Computed values

With DFT (r2SCAN), we obtain for AsCuLi2 [F-43m, #216] an electronic permittivity by r2SCAN of 13.06.

Calculations on TaMn2Al5 [I4/mmm] with DFT (r2SCAN) yield an energy of formation of -0.31 eV per atom.

With DFT (r2SCAN), we obtain for CaHg2O2 [R-3m, #166] a net moment of 0.00 μB per atom.

Calculations on Ba5Mn5O48S12Tl2 [P2, #3] with r²SCAN+U yield a Young's modulus of 59 GPa.

With r²SCAN+U, we obtain for MoO4Ta [Cmmm, #65] a volume of 12.0 Å³ per atom.

With DFT (r2SCAN), we obtain for the (012) surface plane of Fe2GeSiZr2 [Pmma, #51] a work function of 3.39 eV.

Calculations on MgMo2O9Zn2 [P21/m, #11] with DFT (r2SCAN) yield a net moment of 0.00 μB per atom.

Calculations on B10Hf7N2 [P-6m2, #187] with DFT (r2SCAN) yield a bulk modulus of 261 GPa.

With DFT (r2SCAN), we obtain for the (01-14) surface plane of NiPt2Sc3 [P-3m1, #164] (no spin) a surface energy of 1.51 J/m².

With DFT (r2SCAN), we obtain for AlFe3GeSi2 [Pmma, #51] an energy of formation of -0.19 eV per atom.

With DFT (r2SCAN), we obtain for sodium lanthanum titanate [R32, #155] a net moment of 0.00 μB per atom.

With rev-vdW-DF2, we obtain for tantalum(IV) telluride [C2/m, #12] a density of 9.16 g/cm³, an energy above competing phases of 17 meV/atom and a states at Fermi level of 0.48 per eV per atom. When TaTe2 (monoclinic, C2/m) is measured, the density is 9.4 g/cm³ (298 K).

With r²SCAN+rVV10, we obtain for AsGeInS [P63mc, #186] a shear modulus of 21 GPa and a Young's modulus of 52 GPa.

With DFT (r2SCAN), we obtain for MoO28Si8Y7 [P1, #1] a theoretical band gap of 2.78 eV.

With DFT (r2SCAN), we obtain for the (01-18) surface plane of B4CZr3 [R-3m, #166] a work function of 3.92 eV.

Calculations on the (100) surface plane of Cd2MgSSe2 [Cmc21, #36] with r²SCAN+rVV10 yield a surface energy of 0.47 J/m².

Calculations on AlSi2As [I-42d] with DFT (r2SCAN) yield a net moment of 0.00 μB per atom.

With an estimate of Ce³⁺'s light (PBEsol ΔSCF and a learned potential's force constants), we obtain for calcium thiosilicate [Pnma, #62] an estimated Stokes shift of Ce³⁺ of 0.37 eV and an estimated width of each of Ce³⁺'s two emission bands at 300 K of 239 meV.

Calculations on Cd3InLiMgS9Zn3 [Pm, #6] with r²SCAN+rVV10 yield a volume of 22.2 Å³ per atom.

Calculations on trizinc diarsenate [P21/c, #14] with DFT (r2SCAN) yield a net moment of 0.00 μB per atom.

With r²SCAN+rVV10, we obtain for Bi3S2Sb2 [R-3m, #166] a volume of 29.2 Å³ per atom.

With DFT (r2SCAN), we obtain for N36Th35 [P4/mmm, #123] a volume of 17.5 Å³ per atom.

Calculations on Zn2PBr [I-42d] with evGW0 yield a theoretical band gap of 3.24 eV.

With DFT (r2SCAN), we obtain for Cu4HfO16W3 [P1, #1] (remark: the magnetic order is undecided) a net moment of 0.00 μB per atom.

With DFT-PBEsol, we obtain for GaNiY2 [Amm2, #38] a density of 5.99 g/cm³, an energy above competing phases of 50 meV/atom and a states at Fermi level of 0.87 per eV per atom.

With DFT (r2SCAN), we obtain for MgFe17Hg4Zn4 [P4/m] a net moment of 1.78 μB per atom.

Calculations on In4SnBi2Te [P4mm] with r²SCAN+rVV10 yield a barrier to sliding of 15.36 meV/Å² and a barrier to sliding, at the harder gap if there are two of 15.36 meV/Å².

With DFT (r2SCAN), we obtain for AlB2InO6 [R-3, #148] a density of 4.73 g/cm³, an energy above competing phases of -7 meV/atom and a cohesive energy of 6.15 eV/atom.

Calculations on the (001) surface of Pt8Ge5As3Se8 [P1] with the study of adsorption in HSE06+D4 (starting from r²SCAN's structures) yield an adsorption energy of S by HSE06+D4 of -0.52 eV.

Calculations on AlGeSi6Ti4 [P-1, #2] with DFT (r2SCAN) yield a net moment of 0.00 μB per atom.

With DFT (r2SCAN), we obtain for CuHRh3 [P-3m1, #164] a density of 11.12 g/cm³, an energy above competing phases of 79 meV/atom, a cohesive energy of 4.44 eV/atom and a states at Fermi level of 1.06 per eV per atom.

With DFT (r2SCAN), we obtain for a neutral N vacancy (VN) in La3N11Si6 [P4bm, #100] a change of the net moment by a vacancy of 1 μB.